First-principles data

We ran r2SCAN+U on BiMnO3 (bismuth manganese trioxide) (C2/c, no. 15) and found that its formation energy per atom is -1.68 eV per atom. As measured, K2B6O10 (phase not stated) has a formation enthalpy of -1107.4 kcal/mol, or -2.6679 eV/atom (polycrystal, 298 K, solution calorimetry). We ran HSE06 on KB3O5 (potassium triborate) (P21/c, no. 14) and found that its formation energy per atom is -2.52 eV per atom. When CeRh3 (Pm-3m, no. 221) is calculated with r2SCANh, the formation energy per atom is -0.71 eV per atom. We ran r2SCAN on CsCuZrS3 (Cmcm) and found that its formation energy per atom is -1.51 eV per atom. In the lab, Cr3C2 (Pnma) shows a formation enthalpy of -0.1822 eV/atom (orthorhombic). When orthorhombic trichromium dicarbide is calculated with BEEF-vdW, the formation energy per atom is -0.07 eV per atom. We ran BEEF-vdW on KIn(TeO3)2 (Pnma, no. 62) and found that its formation energy per atom is -1.37 eV per atom. In the lab, SbF3 (Ama2) shows a formation enthalpy of -915.5 kJ/mol (orthorhombic, 298 K). We ran PBE+D3 on SbF3 (Swarts reagent) (Ama2, no. 40) and found that its formation energy per atom is -2.32 eV per atom. We ran RPBE on BaSnS2 (P21/c, no. 14) (remark: it relaxed far from the starting structure) and found that its formation energy per atom is -1.28 eV per atom. In experiments on NaI (Fm-3m), the formation enthalpy is -287.7 kJ/mol (compiled standard enthalpy). When rock salt sodium iodide is calculated with MS2, the formation energy per atom is -1.34 eV per atom. When CsCl-type CsAu (Pm-3m) is calculated with RPBE, the formation energy per atom is -0.41 eV per atom. We ran revPBE on zircon-type yttrium chromate(V) and found that its formation energy per atom is -2.50 eV per atom. We ran LDA on alpha-lithium zinc orthophosphate and found that its formation energy per atom is -2.42 eV per atom.